Formula, Space group, System, Theory, Remark, Result, expt.
Hf2CN, C2/m, "(010) surface, 6.5 Å film", rev-vdW-DF2, doubtful: it includes the strain energy of another functional's geometry, γ_surf 3.68 J/m2, -
β-gallium monosulfide, P63/mmc, -, r2SCAN+D3(BJ), -, cell parameter a 3.575 Å; unit-cell edge length c 15.53 Å; volumetric mass density 3.933 g/cc; average nearest-neighbor distance 2.325 Å; avg. interlayer spacing 7.765 Å, "a = 3.59, c = 15.44 Å (α, hexagonal), density = 3.86 g/cm³ (hexagonal (lamellar))"
Al1 Ga1 O3(11-20) slab, R-3, 9.9 Å film, revPBE+D3(BJ), doubtful: it includes the strain energy of another functional's geometry, γ_surf 2.15 J/m2, -
Ge1 Pd1 Pt1 Si1, Pmc21, -, PW91, -, density of states within about 0.2 eV of the Fermi energy 0.239 states/eV per atom, -
Nb2CN, Amm2, -, PBE, -, atomic volume 11.2 Å^3/atom, -
Al8 Cu1 Pt1 W2, P4/mmm, "neutral W vacancy (VW) (next to 8 Al and 2 Pt), 24-atom cell, from the pure elements", SCAN, doubtful: it includes the strain energy of another functional's geometry, defect formation enthalpy ΔHf 2.42 eV, -
Mn1 N1 V1(110) slab, I41md, 5.6 Å film, PET-OMat-S (machine-learned potential), -, γ_surf 2.03 J/m2, -
GeSiO4, C2221, "(110) surface, 15.0 Å film", PBE0@PBE, -, calculated band gap 7.03 eV, -
antifluorite dilithium sulfide, Fm-3m, -, LDA, -, calculated largest gap near EF 3.266 eV; calculated energy of the lowest unoccupied state relative to the highest occupied state 3.266 eV, -
As1 Bi1 Ca1 Mn1, I-4m2, "Ni incorporated on the Mn sublattice (NiMn), under +3% of biaxial strain in the (001) plane (on the ordered crystal's own axes), 1 in 10", LDA, -, net spin magnetisation per cell 2.909 Bohr magnetons; max. atomic spin moment ms 3.481 Bohr magnetons, -
Mo1 Si4 Ti1(110) slab, F222, 6.1 Å film, PBEsol, -, work function 4.32 eV, -
Co1 Cu1 Sn2(10-10) slab, P-3m1, 13.8 Å film, RPBE, -, density of states within about 0.2 eV of the Fermi energy 0.691 states/eV per atom, -
Br6 Ge1 Mg1, -, "Sn incorporated on the Ge sublattice (SnGe) in a sheet, 1 in 4", revPBE, -, E_vac − E_VBM 7.07 eV, -
Ge1 O8 Si3, P2/m, "neutral Si vacancy (VSi) (site 1 of 2), 48-atom cell, from the pure elements", SevenNet-0 (machine-learned potential), -, defect formation enthalpy ΔHf 14.90 eV, -
K1 Na1 O3 Te1, P3, -, HSE06@PBE, -, calculated band gap 4.71 eV, -
Mo1 S2 Te2 W1, Cm, "2D sheet, 1 layer", r2SCAN+D3(BJ), -, cleavage energy Ecl 0.40 J/m2, -
Sn4S3Se5, P1, "In substituting for Sn (site 3 of 4), 1 in 8", r2SCAN+D3(BJ), -, calculated largest gap near EF 0.993 eV; calculated energy of the lowest unoccupied state relative to the highest occupied state 0.000 eV, -
tungsten mononitride (WN), P63/mmc, "Sn incorporated on the W sublattice (SnW) (site 1 of 2), 1 in 16", r2SCAN+rVV10, doubtful: it includes the strain energy of another functional's geometry, energy of substitution 3.87 eV, -
Mo2 S3 Te1, Cm, "2D sheet, 1 layer", LDA, doubtful, E_vac − E_VBM 5.13 eV, -
O4 Si1 W1, Cmmm, -, PBEsol, doubtful, density of states within about 0.4 eV of the Fermi energy 0.250 states/eV per atom, -
Ag1 Al1 Li2, F-43m, -, PBEsol, -, atomic volume 15.2 Å^3/atom, volume = 16.00 Å³/atom (diffraction)
WMoN2, Imm2, -, r2SCAN, -, density of states within about 0.2 eV of the Fermi energy 0.516 states/eV per atom; mean carrier speed at the Fermi energy 5.951 10⁵ m/s, -
alpha-PbF2, Pnma, "(010) surface, 7.7 Å film", PET-OMAD-S (machine-learned potential), -, γ_surf 0.28 J/m2, -
In1 Sb1 Se3, -, "neutral In vacancy (VIn) in a sheet, 35-atom cell, from the pure elements", r2SCAN, -, defect formation enthalpy ΔHf 4.03 eV, -
Cu1 Sn1, -, "(10-10) slab, about 11 Å thick, with Al for the outermost Sn", LDA, doubtful, density of states within about 0.2 eV of the Fermi energy 0.396 states/eV per atom, -
Hf1 Si2 Ta1, R-3m, "neutral Si vacancy (VSi), 28-atom cell", PBEsol, -, density of states within about 0.4 eV of the Fermi energy 0.421 states/eV per atom, -
S3 Se1 Sn2, Ima2, -, PBE+D3(BJ), doubtful: it includes the strain energy of another functional's geometry, heat of formation -0.49 eV atom⁻¹, -
IrNiGeSi, Pmc21, -, PBEsol, -, cell parameter a 3.423 Å; b-axis length 5.919 Å; unit-cell edge length c 5.388 Å; volumetric mass density 10.70 g/cc; average nearest-neighbor distance 2.359 Å; min. internuclear distance 2.321 Å, -
Ge1 Sn1(001) slab, Pmma, "12.3 Å film, hydrogen-capped", PBEsol, -, "distance between the slab's top and bottom atomic planes, not counting H 10.49 Å; minimum pair distance r_min (H atoms omitted) 2.533 Å", -
B4 Mo1 V1, Pmmm, "neutral B vacancy (Vac_B) (site 2 of 2), 24-atom cell, from the pure elements", LDA, doubtful: it includes the strain energy of another functional's geometry, defect formation enthalpy ΔHf -0.17 eV, -
Th1 Tl3, -, "(111) slab, about 11 Å thick, with Lu for the outermost Th", PBEsol, doubtful, density of states within about 0.2 eV of the Fermi energy 0.702 states/eV per atom, -
ilmenite-type lithium metaniobate(0001) slab, R-3, 14.2 Å film, MACE-MPA-0 (machine-learned potential), -, γ_surf 0.36 J/m2, -